Calculated properties

Hg₂Zn₂STe₃ in No. 160 by DFT-r2SCAN → a 4.356 Å, lattice parameter c 43.19 Å, mass per unit volume 6.645 g/cm³, mean NN distance 2.624 Å
YScAu₂Cd₂ in No. 123, +1.5% biaxial strain parallel to (110) by DFT-r2SCAN → a 3.693 Å, lattice parameter c 9.410 Å, mass per unit volume 9.743 g/cm³, mean NN distance 2.994 Å, minimum distance from Au to its nearest neighbors 2.969 Å, d_max from Au to its first coordination shell 3.693 Å
CsCl-type TiPd by DFT-r2SCAN → a 3.157 Å, mass per unit volume 8.139 g/cm³, mean NN distance 2.734 Å, minimum distance from Ti to its nearest neighbors 2.734 Å, d_max from Ti to its first coordination shell 2.734 Å; vs experimental value: a = 3.18 Å (diffraction)
platinous sulfide (PtS) in No. 131, -0.75% biaxial strain parallel to (001) by DFT-r2SCAN → a 3.470 Å, lattice parameter c 6.148 Å, mass per unit volume 10.19 g/cm³, mean NN distance 2.318 Å, minimum distance from S to its nearest neighbors 2.318 Å, d_max from S to its first coordination shell 2.318 Å; vs experimental value: unstrained PtS (P42/mmc): density = 10.06 g/cm³; unstrained PtS (tetragonal, P42/mmc): a = 3.48, c = 6.11 Å (X-ray diffraction)
C₆H₆IN in No. 11 by HSE06+D3 → a 6.181 Å, b 6.743 Å, lattice parameter c 8.267 Å, mass per unit volume 2.114 g/cm³, mean NN distance 1.214 Å, interaxial angle β in the conventional cell 92.90 deg
Sr₂Au₄AgSn₃ in No. 115 by DFT-PBEsol → a 4.677 Å, lattice parameter c 10.96 Å, mass per unit volume 9.881 g/cm³, mean NN distance 2.861 Å
NaPuCO₅ in No. 194, +2.4% biaxial strain parallel to (112̄0) by DFT-PBEsol → a 5.094 Å, lattice parameter c 9.524 Å, mass per unit volume 5.670 g/cm³, mean NN distance 1.678 Å, minimum distance from Na to its nearest neighbors 2.871 Å, d_max from Na to its first coordination shell 3.056 Å
VMnIrRh in Pmmm, +1.5% biaxial strain in the (001) plane by DFT-PBEsol (remark: doubtful) → a 3.677 Å, b 3.825 Å, lattice parameter c 3.730 Å, mass per unit volume 12.69 g/cm³, mean NN distance 2.619 Å, minimum distance from Mn to its nearest neighbors 2.619 Å